Simulation summary

r2SCAN predicts that kotulskite (PdTe) has a V/N of 21.8 Å³ per atom. In experiments on it, the volume is 21.17 Å³/atom (diffraction).
HSE06 predicts that FeI3 [No. 148] has a maximum atom-resolved spin moment of 3.985 Bohr magnetons.
vdW-DF-cx gives MnBr3 [R-3] (spins alternating (0001) planes) (remark: doubtful: it includes the strain energy of another functional's geometry) an energy relative to the FM-initialized state of 29.72 meV per Mn atom.
PET-MAD-S 1.6 (machine-learned potential) predicts that Ga3Al3P2As4 [No. 156] has an elastic stiffness constant C44 of 35.41 GPa, a VRH Poisson's ratio of 0.249, an estimated Vickers hardness (empirical correlation) of 6.492 GPa, a longitudinal wave velocity of the polycrystalline aggregate of 5.606 km/s, a transverse elastic wave velocity in the polycrystal of 3.242 km/s and an elastic Debye temperature θD of 382.1 K.
TM predicts that Al2Co2RhIrTi2 [No. 115] has a total magnetic moment per atom of 0.25 μB/atom.
r2SCAN50 predicts that CsAsH [No. 12] has a computed minimum direct energy gap of 3.561 eV.
HSE06 gives Cu2C3S3 [No. 2] (pressure: 12 GPa) a mean density of states in a window of roughly ±0.4 eV centred on EF of 0.184 states/eV per atom.
HSE06 gives Ru2TaMg [No. 123] an elastic stiffness constant C13 of 96.79 GPa, an elastic stiffness constant C33 of 262.4 GPa, an elastic stiffness constant C44 of 75.74 GPa, a VRH Poisson's ratio of 0.274, a longitudinal wave velocity of the polycrystalline aggregate of 5.334 km/s and a transverse elastic wave velocity in the polycrystal of 2.977 km/s.
PBEsol predicts that Sc3Mn2Ag [P4/mmm] has a V/N of 16.9 Å³ per atom.
HSE06 predicts that B6NAs5 [No. 25] has a computed band gap of 1.17 eV.
PBEsol+D3(BJ) gives InCd2SbO6 [No. 146] a direction-averaged hole mass mh (harmonic mean) of 2.571 m0.
PBEsol gives Ga2CuTe4 [No. 42] a V/N of 28.1 Å³ per atom.
evGW@r2SCAN predicts that Bi2Sb4O8BrCl [No. 139] (in the In2Sb4O8BrCl lattice) has a computed band gap of 1.82 eV.
MACE-MPA-0+D3(BJ) (machine-learned potential) gives C3H6NSb [No. 15] a lowest ω_opt(Γ) (< 0 if imaginary) of 20.03 cm^-1.
r2SCAN predicts that W3VO8 [No. 71] (-2.4% strain applied along the [001] axis) has a total magnetic moment per atom of 0.06 μB/atom.
PBEsol predicts that Ru3WNb2Ti2 [No. 107] has a V/N of 15.1 Å³ per atom.